Simulation summary

cubic NiPt2 (#225) | EAM (force field) | atomic volume 15 Å³ per atom
triclinic AlCu (#2) | EAM (force field) | atomic volume 13 Å³ per atom; vs expt.: AlCu (C2/m): volume 14.03 Å³/atom (diffraction)
tetragonal K2AgFeH6 (#123) | PBEsol | atomic volume 12 Å³ per atom
α-PbO2-type stannic oxide (#60) | PBE | atomic volume 12 Å³ per atom; vs expt.: SnO2 (P42/mnm): volume 11.91 Å³/atom (diffraction)
tetragonal lithium manganese arsenate (#82), +0.8% uniaxial strain along [001] | PET-OMat-S (machine-learned potential) | atomic volume 14 Å³ per atom
monoclinic BST50 (#8) | r²SCAN | atomic volume 12 Å³ per atom
tetragonal Ta2Al3 (#83) | r²SCAN | atomic volume 16 Å³ per atom
tetragonal K2FI (#123), at 1 GPa | PET-OMat-S (machine-learned potential) | atomic volume 28 Å³ per atom
cubic double perovskite ScPb2TaO6 | PBE | atomic volume 14 Å³ per atom
Cu12AlZnBi2 (P-6m2), -2.4% uniaxial strain along [11-20] | PBEsol | atomic volume 14 Å³ per atom
monoclinic Zn2BiNbN4 (#6) | PET-OMAD-S (machine-learned potential) | atomic volume 13 Å³ per atom
orthorhombic sulphur (#55), -1% uniaxial strain along [001] | PBE+D3(BJ) | atomic volume 20 Å³ per atom; vs expt.: unstrained S (Fddd): volume 25.52 Å³/atom (diffraction)
hexagonal In2GaAlS6 (#187), at 0.5 GPa | PBE | atomic volume 21 Å³ per atom
orthorhombic calcium chloride (#58) | SevenNet-0 (machine-learned potential) | atomic volume 29 Å³ per atom; vs expt.: volume 28.09 Å³/atom (diffraction)
InGa3S4 (P3m1) | PET-OMat-S+D3(BJ) (machine-learned potential) | atomic volume 23 Å³ per atom
tetragonal BaSr2Sn3O9 (#123), +1.6% uniaxial strain along [110] | rigid-ion Morse (force field) | atomic volume 14 Å³ per atom